Calculated properties

We ran HSE06 on MnOsAl (P4/nmm, no. 129) (-2% uniaxial strain along [100]) and found that its DOS within ~0.2 eV of EF is 0.437 states/eV per atom, its E_strained − E_unstrained is 5.135 meV atom⁻¹ and its σ_uniaxial (tensile > 0) is -7.205 GPa.
When SrAg4In (F-43m, no. 216) is calculated with PET-OMat-S (machine-learned potential), the bulk elastic modulus is 55 GPa.
When Ra2LaOsO6 (Fm-3m) is calculated with HSE06 (remark: not the ground state), the lowest zone-center optical phonon frequency (negative if imaginary) is 49.45 cm⁻¹.
We ran GGA-PBEsol on Ta3Nb3As3Sb2P (C2, no. 5) (-1.5% biaxial strain in the (001) plane) and found that its E_strained − E_unstrained is 10.39 meV atom⁻¹ and its mean biaxial stress (tension positive) is -6.329 GPa.
When Pb3GeO (Imma, no. 74) is calculated with r²SCAN (remark: doubtful), the DOS within ~0.2 eV of EF is 0.214 states/eV per atom.
When Pd5PtAg2 (P2/m, no. 10) is calculated with LDA, the atomic volume is 14.6 Å^3/atom.
When Mo2WB6 (R-3m, no. 166) is calculated with vdW-DF3-opt1, the atomic volume is 8.7 Å^3/atom.
We ran PET-OMat-S (machine-learned potential) on ZrNiAl (P63/mmc) and found that its C44 is 59.54 GPa and its ν (Hill average) is 0.343.
We ran PBEsol+D3(BJ) on CsH2I (Pmmn, no. 59) and found that its lowest zone-center optical phonon frequency (negative if imaginary) is -194.6 cm⁻¹.
We ran GGA-PBEsol on LiBiS2 (R-3m, no. 166) (+1.5% biaxial strain in the (0001) plane, other dimensions held) and found that its lowest zone-center optical phonon frequency (negative if imaginary) is 73.48 cm⁻¹.
We ran LDA on B11 TiAg (P4/nmm) (+1.6% uniaxial strain along [110]) and found that its DOS within ~0.2 eV of EF is 0.494 states/eV per atom and its Fermi-surface average of vF is 3.620 10⁵ m/s.
As measured, unstrained Fe3Ga (Pm-3m) has a volume of 12.45 Å³/atom (diffraction). We ran optB86b-vdW on L12 Fe3Ga (+2% biaxial strain in the (001) plane) and found that its atomic volume is 11.9 Å^3/atom.
When ZrOHI (R-3m, no. 166) (at 8 GPa) is calculated with LDA, the lowest zone-center optical phonon frequency (negative if imaginary) is 71.94 cm⁻¹.
When CaMg3O4 (Cmmm, no. 65) is calculated with r²SCAN, the calculated band gap is 4.97 eV.
When V2W (I4/mmm, no. 139) is calculated with PET-OMat-S (machine-learned potential), the bulk elastic modulus is 206 GPa.
When Zr3Rh2PdAl3 (P-62m, no. 189) is calculated with LDA, the ΔEf is -0.87 eV per atom.